Calculated properties

With HSE06 hybrid DFT, we obtain for Cd₂Be₃S₃Se₂ (space group Imm2, no. 44) a volume of 19.4 Å³ per atom.

With PET-OMat-S (machine-learned potential), we obtain for TiRu (space group Pnma) an energy of formation of -0.41 eV per atom. In experiments on TiRu (Pm-3m), the formation enthalpy is -0.798 eV per atom (by calorimetry).

Calculations on LuCo₂Ge₂ (space group Fmmm, no. 69) with HSE06 hybrid DFT yield a calculated band gap of 0.00 eV.

With HSE06 hybrid DFT, we obtain for CaLaPt₂As₂ (space group P3̄m1, no. 164) (remark: without LO-TO splitting) a top optical phonon of 217 cm⁻¹.

Calculations on ScSI (space group R3̄m, no. 166) with optB88-vdW yield an elastic constant C13 of 19.10 GPa, an elastic constant C33 of 38.21 GPa, an elastic constant C44 of 11.08 GPa and a Poisson's ratio (Hill average) of 0.341.

With HISS, we obtain for Sc₂CoIn (space group P4/mmm, no. 123) (under biaxial strain of -1.5% in the (100) plane) a density of states within about 0.2 eV of the Fermi level of 0.311 states/eV per atom, a spin polarisation near the Fermi level of 8.54 %, a largest spin moment on one atom of 1.847 μB, an energy relative to the unstrained cell of 2.742 meV/atom and a mean in-plane stress, positive in tension of -1.682 GPa.

With DFT (PBEsol), we obtain for BeCdGe2P4 (space group I-4) a volume of 19.6 Å³ per atom.

With r2SCAN+D3(BJ)-ATM, we obtain for rock-salt CaO (space group Fm-3m) (-1.6% biaxial strain in the (111) plane) (remark: without LO-TO splitting) a top optical phonon of 309 cm⁻¹. Experimentally, unstrained CaO (Fm-3m) has a highest zone-centre phonon of 295 cm⁻¹ (infrared dielectric response).

With revTPSS, we obtain for TiMoCN (space group P-3m1) (remark: doubtful: it includes the strain energy of another functional's geometry) an energy of formation of -0.77 eV per atom.

Calculations on Mg3ZnO4 (space group P-6m2) (at 6 GPa) with r2SCAN meta-GGA yield a mean lattice thermal conductivity at 300 K of 40.10 W/(m K), a lattice thermal conductivity across the c axis at 300 K of 35.81 W/(m K), a lattice thermal conductivity along the c axis at 300 K of 48.68 W/(m K) and a mean lattice thermal conductivity at 300 K with a single isotope of each element of 42.07 W/(m K).

With DFT (PBEsol), we obtain for SrGaAs (space group P3m1, no. 156) (remark: doubtful) a static permittivity of 26.3.

Calculations on ordered In₀.₂₅Ga₀.₅Al₀.₂₅P (space group P4̄m2, no. 115) (under biaxial strain of -0.5% in the (001) plane) with revM06 yield a calculated smallest direct gap of 3.414 eV.

Calculations on Be₃CdZn₂Se₆ (space group P3m1, no. 156) with PET-OMat-S (machine-learned potential) yield an elastic constant C44 of 24.45 GPa, a Poisson's ratio (Hill average) of 0.286, a longitudinal speed of sound in a polycrystal of 4.549 km/s, a transverse speed of sound in a polycrystal of 2.492 km/s and an elastic Debye temperature of 298.1 K.

Calculations on trigonal BaSi2 (space group P-3m1) (-1.5% biaxial strain in the (11-20) plane) with WC yield a density of states within about 0.2 eV of the Fermi level of 0.347 states/eV per atom.

Calculations on Rb₂PbZnF₆ (space group Fm3̄m, no. 225) with optB88-vdW yield a volume of 18.0 Å³ per atom.

Calculations on Hf₄AlSnC₂ (space group P6̄m2, no. 187) with DFT (PBEsol) yield a resistivity at 300 K of 16.4 μΩ cm.